{"compound": "HfRh3", "space_group": "Pm-3m, No. 221", "system": "(001) biaxial strain, ε = -2.4%", "method": "LDA", "DOS near EF (about ±0.2 eV) [states/eV per atom]": 0.910, "Fermi velocity averaged over the Fermi surface [10⁵ m/s]": 4.301}
{"compound": "TiRuPd2Si8", "space_group": "Cmmm, No. 65", "system": "12 GPa", "method": "PBEsol", "length of lattice vector a [Å]": 6.755, "cell length b [Å]": 13.85, "cell length c [Å]": 3.652, "theoretical density [g cm⁻³]": 5.702, "mean nearest-neighbor separation [Å]": 2.445, "average distance from the Pd site to its 8 nearest neighbors [Å]": 2.465}
{"compound": "rock-salt calcium sulphide", "space_group": "Fm-3m, No. 225", "method": "PBEsol+D3(BJ)", "average volume per atom [Å³ per atom]": 21.7, "experiment": "volume 23.03 Å³/atom (diffraction)"}
{"compound": "calcium hydride (CaH2)", "space_group": "Fm-3m, No. 225", "system": "3 GPa", "method": "PBEsol", "length of lattice vector a [Å]": 5.265, "theoretical density [g cm⁻³]": 1.916, "mean nearest-neighbor separation [Å]": 2.280, "shortest H–neighbor distance in the first coordination shell [Å]": 2.280, "distance from H to its farthest first-shell neighbor [Å]": 2.280, "change in cell volume [%]": -5.636, "experiment": "CaH2 (orthorhombic, Pnma) at ambient pressure: density 1.9 g/cm³ (calculated from unit cell)"}
{"compound": "wurtz-stannite Li2CdSnS4", "system": "(010) biaxial strain, ε = +1.5%", "method": "mBJ", "average electron effective mass [mₑ]": 0.41}
{"compound": "CoNiCu2", "space_group": "P4mm, No. 99", "system": "(001) biaxial strain, ε = -2.4%", "method": "PET-OMat-S (machine-learned potential)", "average volume per atom [Å³ per atom]": 11.1}
{"compound": "ZrCo6Ge6", "space_group": "P6/mmm, No. 191", "system": "(0001) biaxial strain, ε = +3%", "method": "PBE", "out-of-plane strain ε⊥ for the (0001) orientation [%]": -1.567}
{"compound": "AlGa3Sb4", "space_group": "P-43m", "system": "+2.4% uniaxial strain along [111]", "method": "PBE", "length of lattice vector a [Å]": 6.253, "theoretical density [g cm⁻³]": 4.913, "mean nearest-neighbor separation [Å]": 2.700, "shortest Sb–neighbor distance in the first coordination shell [Å]": 2.699, "distance from Sb to its farthest first-shell neighbor [Å]": 2.732, "mean lateral strain ε_lat [%]": -0.374}